| formula | symmetry | case | theory | remark | result | experiment |
|---|---|---|---|---|---|---|
| tetragonal SrCaHf2O6 | P4/mmm, tetragonal | - | MACE-MPA-0 (machine-learned potential) | - | volume per atom 14.0 Å³ per atom | - |
| monoclinic Au6In4SnBi | C2/m, monoclinic | biaxially strained by -3.6% in the (010) plane | GGA-PBE | - | near-Fermi-level density of states (DOS, window half-width ≈ 0.4 eV) 0.402 states/eV per atom; mean biaxial stress (tension positive) -1.686 GPa | - |
| tetragonal BiGaO3 | I4/mcm, tetragonal | with the lattice vectors of BiAlO3 | mBJ | - | conduction-band effective mass 0.30 m_0 | - |
| trigonal CdHg5S3Te3 | P3m1, trigonal | - | PET-OMAD-S (machine-learned potential) | - | lowest zone-center optical phonon frequency (negative if imaginary) 14.49 cm^-1 | - |
| trigonal Al5BN6 | P3m1, trigonal | at a pressure of 7.5 GPa | r²SCAN | - | volumetric strain -3.098 % | - |
| alpha-caesium antimony chloride | P321, trigonal | - | GGA-PBE | - | volume per atom 35.9 Å³ per atom | volume = 33.68 Å³/atom (diffraction) |
| monoclinic SiO2 (silicon(IV) oxide) | C2, monoclinic | -3% axial strain in the [010] direction | PBE0 | - | calculated minimum direct band gap 8.325 eV | unstrained SiO2 (P42/mnm): optical gap = 8.75 eV (single crystal, 290 K, optical absorption threshold) |
| monoclinic ordered Ga0.5Al0.5Sb | Cm, monoclinic | +2% biaxial strain parallel to (001), zero out-of-plane strain | GGA-PBE | - | near-Fermi-level density of states (DOS, window half-width ≈ 0.2 eV) 0.417 states/eV per atom; ΔE vs. the undeformed cell 6.629 meV per atom; mean biaxial stress (tension positive) 2.155 GPa | - |
| orthorhombic HfSi2O6 | C222, orthorhombic | biaxially strained by -2.4% in the (100) plane | r²SCAN | - | calculated minimum direct band gap 5.693 eV | - |
| high-temperature clinoenstatite (magnesium metasilicate) | - | biaxially strained by -1% in the (010) plane | GGA-PBE | doubtful | directionally averaged hole effective mass (harmonic mean) 2.886 m_0 | - |
| zinc-blende SiGe | F-43m | - | GFN1-xTB (tight binding) | - | B0 76 GPa | - |
| 4H-stannic sulfide | - | - | LDA | doubtful: it includes the strain energy of another functional's geometry | E − E(Fd-3m) -5.02 meV per atom | - |